First-principles data

perovskite KMgF3 [Pm-3m] by HSE06@PBE -> calculated min. direct gap 9.855 eV
MnZnOS [P3m1], under uniaxial strain of -2.25% in the [0001] direction, other dimensions fixed by PBE+U -> highest spin magnetic moment among all atomic sites 4.506 μ_B
HgTi3 [Pm-3m] by PET-OMAD-S (machine-learned potential) -> volume 17 Å^3/atom; vs experimental value: volume = 18.07 Å³/atom (diffraction)
Cd3BN3 [P4/mmm], on the lattice of Mn3BN3 by PBEsol -> density of electronic states g(E) within roughly 0.2 eV on either side of the Fermi level 0.101 states/eV per atom